First-principles data

- intermetallic TiNbCo4 [#216], Ti_Nb (q = 0), 24-atom cell: LDA density of states within about 0.4 eV of the Fermi energy 1.398 states/eV per atom
- CuAl7 [C2/m], neutral Cu-on-Al antisite (site 2 of 4), 32-atom cell: PBEsol density of states within about 0.4 eV of the Fermi energy 0.378 states/eV per atom
- tantalum nitride TaN [#194], V_Ta (q = 0), 36-atom cell: PBE density of states within about 0.4 eV of the Fermi energy 0.235 states/eV per atom
- cobalt nickel silicide Co2NiSi6 [#139], Si_i (q = 0), 45-atom cell: PBE+rVV10L density of states within about 0.4 eV of the Fermi energy 0.219 states/eV per atom
- Hf2SSeTe2 [#8], As_S (site 2 of 2), 1 in 4: optB88-vdW density of states within about 0.4 eV of the Fermi energy 0.200 states/eV per atom
- AlNi [P4/mmm]: PBE (remark: doubtful) density of states within about 0.4 eV of the Fermi energy 0.433 states/eV per atom, Hill-averaged shear modulus GH 71.78 GPa, Hill Young's modulus EH 187.1 GPa, polycrystalline Poisson's ratio ν (Hill average) 0.304, longitudinal wave velocity of the polycrystalline aggregate 6.583 km/s, transverse sound velocity vt of the polycrystalline aggregate 3.495 km/s [lab value: AlNi (Pm-3m): shear modulus = 70 GPa (single crystal, aggregate average of measured single-crystal constants), Poisson's ratio = 0.31 (single crystal, aggregate average of measured single-crystal constants); AlNi (Pm-3m): Young's modulus = 188 GPa (polycrystal, 298 K)]
- barium tantalum titanium oxide Ba3TaTi2O9 [#164], As_O (next to 2 Ti), 1 in 18: PBE density of states within about 0.4 eV of the Fermi energy 0.166 states/eV per atom
- TaNbAsP [#44]: r2SCAN+SOC density of states within about 0.4 eV of the Fermi energy 0.203 states/eV per atom
- LiTi2S4 [Fd-3m], neutral Ti vacancy, 28-atom cell: PBEsol density of states within about 0.4 eV of the Fermi energy 0.136 states/eV per atom
- hafnium titanium nitride HfTi5N6 [#10], V_Ti (q = 0) (site 3 of 3), 24-atom cell: PBEsol density of states within about 0.4 eV of the Fermi energy 0.352 states/eV per atom
- Ni [Fm-3m]: vdW-DF-cx density of states within about 0.4 eV of the Fermi energy 1.536 states/eV per atom, spin polarization near EF -64.80 %, largest on-site spin moment 0.628 μ_B [lab value: ordered moment = 0.62 μB (for Ni, neutron scattering)]
- Cu3Au-type PtCu3: PBEsol density of states within about 0.4 eV of the Fermi energy 0.412 states/eV per atom